{"compound": "tetragonal Ga3As2Sb", "space_group": "I-4m2", "method": "DFT-PBEsol", "a-axis length [Å]": 4.120, "unit-cell edge length c [Å]": 17.40, "ρ_calc [g/cm3]": 5.406, "mean distance to the closest neighbouring atom [Å]": 2.500}
{"compound": "wurtzite cadmium(II) telluride", "space_group": "P63mc", "system": "at 4.5 GPa", "method": "DFT-PBEsol", "Voigt–Reuss–Hill shear modulus [GPa]": 10.61, "modulus of elasticity (Hill average) [GPa]": 30.11, "elastic tensor component C11 [GPa]": 75.79, "elastic tensor component C12 [GPa]": 57.38, "elastic tensor component C13 [GPa]": 49.73, "experiment": "CdTe (F-43m) at ambient pressure: shear modulus 14.2 GPa, Young's modulus 36.5 GPa"}
{"compound": "tetragonal TaCoNiAl", "space_group": "P4mm", "method": "DFT-r2SCAN", "lowest q = 0 optical phonon frequency ν_opt (minus sign if imaginary) [cm-1]": 141.5, "ρ_ph(300 K) in the ab plane [μΩ·cm]": 16.85, "c-axis electron-phonon resistivity at 300 K [μΩ·cm]": 20.25, "dimensionless electron–phonon coupling λ_el-ph": 0.339, "average distance an electron travels between collisions at 300 K [nm]": 7.691}
{"compound": "rock-salt calcium monoselenide", "space_group": "Fm-3m", "system": "at 6 GPa", "method": "PBE+D3(BJ)", "volume per atom [Å³/atom]": 23.0}
{"compound": "cubic Mg3PbS4", "space_group": "Pm-3m", "method": "PET-OMAD-S (machine-learned potential)", "bulk modulus B_0 [GPa]": 67}
{"compound": "trigonal TaSiN2", "space_group": "P3m1", "method": "DFT (LDA)", "DOS near E_F (about ±0.2 eV) [states/eV per atom]": 0.680, "Fermi velocity averaged over the Fermi surface [10⁵ m/s]": 2.125}
{"compound": "tetragonal ScCu2Si2", "space_group": "I4/mmm", "method": "PET-OMAD-S (machine-learned potential)", "Voigt–Reuss–Hill shear modulus [GPa]": 60.62, "modulus of elasticity (Hill average) [GPa]": 156.2, "elastic tensor component C11 [GPa]": 192.0, "elastic tensor component C12 [GPa]": 69.40, "elastic tensor component C13 [GPa]": 91.07, "elastic tensor component C33 [GPa]": 226.5}
{"compound": "antifluorite disodium sulfide", "space_group": "Fm-3m", "system": "at 2 GPa", "method": "LDA (VWN)", "calculated E_g [eV]": 2.52}
{"compound": "cubic VCl2 (vanadous chloride)", "space_group": "Fm-3m", "method": "PET-OMat-S (machine-learned potential)", "formation energy per atom [eV atom⁻¹]": -0.92, "experiment": "VCl2 (P-3m1): formation enthalpy -1.56 eV/atom (298 K)"}
{"compound": "LaZn", "space_group": "Pm-3m", "method": "DFT-r2SCAN", "DOS near E_F (about ±0.2 eV) [states/eV per atom]": 1.011, "Fermi velocity averaged over the Fermi surface [10⁵ m/s]": 4.050, "direction-averaged Drude plasma frequency [eV]": 4.761, "directionally averaged resistivity–mean free path product [10⁻¹⁶ Ω m²]": 12.07}
{"compound": "zinc-blende indium monophosphide", "system": "+2% biaxial strain in the (110) plane, other dimensions held", "method": "MACE-MPA-0 (machine-learned potential)", "E_strain [meV/atom]": 10.25, "average in-plane stress (tensile positive) [GPa]": 2.945}
{"compound": "RuMo", "space_group": "P-3m1", "method": "DFT-PBEsol", "formation energy per atom [eV atom⁻¹]": 0.12}
{"compound": "LaRh2Si2", "space_group": "I4/mmm", "system": "on the lattice of LaCu2Si2", "method": "DFT-PBEsol", "ρ_ph(300 K) in the ab plane [μΩ·cm]": 31.31, "c-axis electron-phonon resistivity at 300 K [μΩ·cm]": 20.29, "dimensionless electron–phonon coupling λ_el-ph": 0.485, "average distance an electron travels between collisions at 300 K [nm]": 6.371}
{"compound": "beta-carborundum", "system": "+2% uniaxial strain along [110]", "method": "revPBE+D3(BJ)", "remark": "doubtful: the result may have an error that comes from the set-up or the analysis", "m_e* [m₀]": 0.30, "experiment": "unstrained SiC (cubic, F-43m): electron mass 0.345 m_e (average mass at X valley)"}
{"compound": "cubic CoSbS (cobalt sulfoantimonide)", "space_group": "P213", "method": "PET-OMAD-S (machine-learned potential)", "volume per atom [Å³/atom]": 15.9, "experiment": "CoSbS (Pmn21): volume 17.15 Å³/atom (diffraction)"}
{"compound": "IrAgNiAl3", "space_group": "P4mm", "method": "DFT-PBE", "DOS near E_F (about ±0.2 eV) [states/eV per atom]": 0.264}
{"compound": "2H delafossite copper indium oxide", "system": "at 2 GPa", "method": "PET-MAD-S 1.6+D3(BJ) (machine-learned potential)", "volume per atom [Å³/atom]": 13.3, "experiment": "CuInO2 (R-3m) at ambient pressure: volume 13.60 Å³/atom (diffraction)"}
{"compound": "bcc molybdenum", "system": "at 7.5 GPa", "method": "PET-MAD-S 1.6 (machine-learned potential)", "volume per atom [Å³/atom]": 15.2, "experiment": "Mo (Im-3m) at ambient pressure: volume 15.58 Å³/atom (diffraction)"}
{"compound": "Al", "space_group": "Fm-3m", "method": "DFT-PBE", "elastic tensor component C44 [GPa]": 36.47, "highest phonon frequency at q = 0 for the cell used in the calculation [cm-1]": 315.1, "experiment": "C44 28.5 GPa (cubic, single crystal, 298 K)"}
{"compound": "sphalerite zinc telluride", "system": "+1% biaxial strain in the (001) plane", "method": "Stillinger-Weber (force field)", "volume per atom [Å³/atom]": 28.6, "experiment": "unstrained ZnTe (F-43m): volume 28.22 Å³/atom (diffraction)"}
{"compound": "ZrWN", "space_group": "P3m1", "system": "on the lattice of ZrWC", "method": "DFT-PBEsol", "elastic tensor component C13 [GPa]": 151.8, "elastic tensor component C33 [GPa]": 354.1, "elastic tensor component C44 [GPa]": 89.86, "direction-averaged Drude plasma frequency [eV]": 5.135, "Drude ħω_p (ab-plane component) [eV]": 4.904, "ω_p ∥ c [eV]": 5.568}
{"compound": "B2 CoAl", "space_group": "Pm-3m", "method": "PET-OMAD-S (machine-learned potential)", "volume per atom [Å³/atom]": 11.2}
{"compound": "tetragonal HfRuTi2N4", "space_group": "P4mm", "method": "SevenNet-0 (machine-learned potential)", "remark": "doubtful: it relaxed to a cell whose proportions differ from the given one's by over 8%", "formation energy per atom [eV atom⁻¹]": -1.19}
{"compound": "galena (lead sulphide)", "system": "at 3 GPa", "method": "DFT (LDA)", "bulk modulus B_0 [GPa]": 78, "experiment": "PbS (Fm-3m) at ambient pressure: bulk modulus 58.6 GPa (295 K, Voigt-Reuss-Hill average of measured elastic constants)"}